Calculated properties

Compound; System; experiment; Theory; Cell parameter a [Å]; c lattice constant [Å]; Crystal density [g/cm^3]; ⟨d_NN⟩ [Å]; d_min(V–first shell) [Å]; Distance from vanadium to the furthest atom in its first coordination sphere [Å]
hexagonal vanadium disilicide; under biaxial strain of +1% in the (11-20) plane; "unstrained VSi2 (P6422): a = 4.573, c = 6.374 Å (diffraction); unstrained VSi2 (hexagonal, P6222): density 4.7 g/cm³"; r2SCAN meta-GGA; 4.564; 6.385; 4.663; 2.491; 2.509; 2.681